{"formula": "YTaO4", "sg": "P-4m2", "xc": "RPBE", "calculated direct band gap [eV]": 2.949, "lab value": "YTaO4 (C2/c): band gap 5.0 eV (transmittance)"}
{"formula": "ZrTiSiGe", "sg": "Pm", "case": "+0.8% uniaxial strain parallel to [010]", "xc": "r2SCAN", "N(E) within ~0.4 eV of EF [states/eV per atom]": 0.368}
{"formula": "CdAlInTe4", "sg": "I-4", "case": "at 1 GPa", "xc": "PBEsol", "lattice parameter a [Å]": 6.067, "c-axis length [Å]": 12.12, "D_calc [g/cc]": 5.692, "⟨dNN⟩ [Å]": 2.675, "distance from cadmium to the closest atom in its first coordination shell [Å]": 2.806, "longest Cd bond length in the first coordination shell [Å]": 2.806}
{"formula": "B2 MgSc", "case": "-0.8% uniaxial strain parallel to [110]", "xc": "PET-MAD-S 1.6 (machine-learned potential)", "volume per atom [Å3/atom]": 23.3}
{"formula": "periclase (MgO)", "case": "at 20 gigapascals", "xc": "PBE", "volume per atom [Å3/atom]": 8.6, "lab value": "MgO (Fm-3m) at ambient pressure: volume 9.35 Å³/atom (300 K, diffraction)"}
{"formula": "SrCaFeBiO6", "sg": "F-43m", "case": "using the BaCaFeBiO6 cell parameters", "xc": "PBE", "highest spin moment of any atom [Bohr magnetons]": 2.487}
{"formula": "LaF3", "sg": "Pnma", "xc": "r2SCAN+D3(BJ)", "hole eff. mass (directional harmonic avg.) [m_e]": 1.433}
{"formula": "LiFe2CuO6", "sg": "R32", "xc": "AM05", "remark": "not the ground state; doubtful", "N(E) within ~0.2 eV of EF [states/eV per atom]": 0.565, "spin polarization near EF [%]": -2.98}
{"formula": "KO3Br", "sg": "R3m", "case": "+3% shear strain between [0001] and [11-20]", "xc": "PBEsol", "lowest optical-branch frequency at the BZ center (negative for an imaginary mode) [cm⁻¹]": 97.33, "mean high-frequency relative permittivity": 3.058, "static refractive index n(0) averaged over directions": 1.749, "lab value": "unstrained KO3Br (rhombohedral, R3m): refractive index 1.54 (single crystal, at 589 nm, along c)"}
{"formula": "HfC", "sg": "P6_3/mmc", "case": "starting prototype: NiAs", "xc": "PBEsol", "formation energy [eV/atom]": -0.47, "lab value": "HfC (Fm-3m): formation enthalpy -209.6 kJ/mol"}
{"formula": "Ba2MgCl4I2", "sg": "I4/mmm", "case": "at 2 gigapascals", "xc": "HSE06@PBE", "calculated electronic band gap [eV]": 4.45}
{"formula": "ZnCd2S2Se", "sg": "P3m1", "xc": "PBEsol", "volume per atom [Å3/atom]": 23.8}